Simulation summary

With LDA, we obtain for HgZnSSe [R3m] (-1.2% uniaxial strain along [0001]) a strain energy of 0.782 meV/atom and a σ (uniaxial, tension positive) of -0.912 GPa. With PBEsol, we obtain for Sn7S2Se5 [No. 12] a mean atomic volume of 25.4 Å^3/atom. With LDA, we obtain for Bi5Sb3 [R3m] (at 3 GPa) a mean atomic volume of 30.3 Å^3/atom. Calculations on PtTi4Si3 [No. 6] (under uniaxial strain of +1.5% in the [001] direction) with PBE yield a distance from Pt to its farthest first-shell neighbor of 2.843 angstrom and an avg. transverse strain εT of -0.492 %. With PET-MAD-S 1.6 (machine-learned potential), we obtain for ZrGeSi4N8 [R3m] an elastic stiffness constant C44 of 172.5 GPa. With PBE, we obtain for InSc2YN4 [No. 25] ((001) biaxial strain, ε = +0.8%) a distance from In to its farthest first-shell neighbor of 2.438 angstrom and a strain perpendicular to the (001) plane of -0.418 %. Calculations on AlVAs2Br2 [I-4m2] (+1% biaxial strain in the (001) plane) with PBEsol (remark: doubtful) yield a strain perpendicular to the (001) plane of -0.614 %. With PBE+D3(BJ), we obtain for Mo4SSe5Te2 [No. 6] a ΔEf of -0.60 eV/atom. With PBE, we obtain for ZnHgPb6Se8 [No. 10] ((001) biaxial strain, ε = +2.4%) (remark: doubtful) an orientationally averaged effective hole mass (harmonic average) of 0.361 m_0. Calculations on an atomically thin sheet of ZrPtS4 (keeping the HfZrS4 lattice) with r²SCAN+rVV10 yield an E_vac − E_VBM of 6.62 eV. Calculations on SnGe2SiO8 [No. 44] with MACE-MPA-0 (machine-learned potential) yield a largest normal-mode wavenumber at the simulation cell's Brillouin-zone center of 824.1 cm^-1 and a ΔE vs. Cmmm order of 7.682 meV/atom. With PBE+D3(BJ), we obtain for SrSnO2 [P4mm] a ΔEf of -2.04 eV/atom. Experiment gives unstrained GeS (Pnma) a smallest direct gap of 1.6 eV (single crystal, room-temperature absorption). Calculations on orthorhombic germanium monosulfide [No. 62] ((100) biaxial strain, ε = +1.2%) with rev-vdW-DF2 yield a calculated smallest direct gap of 1.369 eV. Calculations on GaInS2 [No. 187] (under uniaxial strain of +1.5% in the [0001] direction) with PBE+D3(BJ) yield an avg. transverse strain εT of -0.129 %. Calculations on titanium orthosilicate [No. 65] (+2% biaxial (001) strain at constant perpendicular cell length) with PBEsol yield a strain energy of 10.90 meV/atom and an average of the two in-plane principal stresses (tension taken as positive) of 9.539 GPa. With PBE, we obtain for Ge3Sc2Se3Te3 [C2/m] (+0.8% uniaxial strain along [001]) a calculated smallest direct gap of 0.592 eV. With PBE, we obtain for Ru2BaSb2S [No. 123] a magnetic moment of 0.23 μB/atom. With r2SCAN, we obtain for YGaN2 [P4/mmm] a bulk modulus B of 170 GPa. Calculations on CrWO6 [No. 4] with PBEsol yield a shortest bond length from W to its first coordination sphere of 1.783 angstrom and a distance from W to its farthest first-shell neighbor of 2.140 angstrom. With r2SCAN, we obtain for Sn2SbCl [No. 187] a mean atomic volume of 30.6 Å^3/atom. Calculations on WTaSe3Te [No. 156] with PBE+D3(BJ) yield a mean atomic volume of 21.7 Å^3/atom. With PBE, we obtain for Al4CuIrRu2 [No. 47] ((100) biaxial strain, ε = +1.5%) a calculated electronic band gap of 0.00 eV. Calculations on Al4InN5 [No. 166] ((0001) biaxial strain, ε = -0.75%) with SevenNet-l3i5 (machine-learned potential) yield a mean atomic volume of 9.2 Å^3/atom. Calculations on LaLiO2 [No. 166] with PBEsol (remark: without LO-TO splitting) yield a highest phonon wavenumber at q = 0 (without LO–TO splitting) of 425 cm^-1.